Simulation summary

SOGGA run on PtSbSe (space group P2_13), (001) face, 9.5 Å film (remark: doubtful: it includes the strain energy of another functional's geometry) finished: surface energy = 0.61 J/m2
SOGGA run on Pb5S3Te2 (space group R-3m), (010) face, 6.5 Å film (remark: doubtful: it includes the strain energy of another functional's geometry) finished: surface energy = 0.56 J/m2
HSE06+D3(BJ) run on Ta11CdS24 (space group P-62m) finished: density of states within about 0.4 eV of the Fermi level = 0.383 states/eV per atom
DFT (r2SCAN) run on Mo3Co (space group Pm-3n), Mn_Co defect, 1 in 8 finished: density of states within about 0.4 eV of the Fermi level = 0.835 states/eV per atom, spin polarisation near the Fermi level = -11.24 %, net spin moment of the cell = 18.07 μB, largest spin moment on one atom = 3.069 μB
r2SCAN+D3(BJ) run on Zr2TiSn2Se10 (space group C2/m), V_Se^0 defect (next to 1 Ti and 2 Zr), 30-atom cell, from the pure elements finished: formation energy = 2.86 eV
DFT (r2SCAN) run on Sc8Se3S4 (space group C2/m) finished: lattice constant a = 10.56 Å, lattice constant b = 10.59 Å, lattice constant c = 7.464 Å
hybrid DFT (HSE06) run on In2Se (space group Cmcm) finished: calculated band gap = 0.00 eV
DFT-PBEsol run on hexagonal close-packed Ni, Al_Ni defect, 1 in 36 (remark: doubtful) finished: net spin moment of the cell = 20.57 μB
hybrid DFT (HSE06) run on PbSiO3 (space group Pm-3m) finished: volume = 10.1 Å³/atom [experiment: PbSiO3 (P2/c): volume = 14.79 Å³/atom (diffraction)]
DFT (r2SCAN) run on FeCoPt2 (space group I4/mmm), Co_Fe^0 defect, 32-atom cell, from the pure elements finished: formation energy = 0.59 eV
r2SCAN+D3(BJ) run on NbSnSe4 (space group C2/m) finished: formation energy = -0.64 eV/atom
DFT-PBEsol run on ZrNiAuAl, slab model of the (10-10) surface, about 11 Å thick, with Zn for the outermost Au finished: work function = 3.74 eV